Calculated properties

Q: What does PBE+U give for a sheet of Cr3CoS4Br4 (+1.2% uniaxial strain along a shortest lattice vector)?
A: The net moment is 0.92 μB/atom.

Task: estimate the PBEsol result for PdCo (space group Fd-3m).
Answer: net moment 1.08 μB/atom
Measurements on PdCo (alloy, Fm-3m) find a saturation moment per atom of 1.165 μB (magnetic induction).

Q: What does MS2 give for NbRuBa2O6 (space group P4/mmm) (biaxial ε∥ = +3%, (110) plane)?
A: The net moment is 0.11 μB/atom.

Q: What does PBE+D3(BJ) give for VSnHfTe6 (space group P3m1)?
A: The net moment is 0.15 μB/atom.

Q: What does PBE give for Co2W (space group P-3m1)?
A: The net moment is 0.78 μB/atom.

Task: estimate the PBE result for WVS4 (space group P-6m2) (+1% uniaxial strain along [1-100], other dimensions held).
Answer: net moment 0.13 μB/atom

Task: estimate the PBE+U result for GaGdSb2 (space group P6/mmm).
Answer: net moment 0.00 μB/atom

Q: What does revPBE give for MgVPI (space group P4/mmm)?
A: The net moment is 0.00 μB/atom.

Task: estimate the r2SCAN result for CuTi (space group Pm-3m) (on the lattice of CuZr) (remark: doubtful).
Answer: net moment 0.51 μB/atom

Q: What does r²SCAN+rVV10 give for FeCuC2O6 (space group R-3)?
A: The net moment is 0.50 μB/atom.

Task: estimate the HSE06 result for VSTe (space group P3m1).
Answer: net moment 0.47 μB/atom

Q: What does r2SCAN give for Fe2Co2Pd3Ni (space group P2/m)?
A: The net moment is 1.50 μB/atom.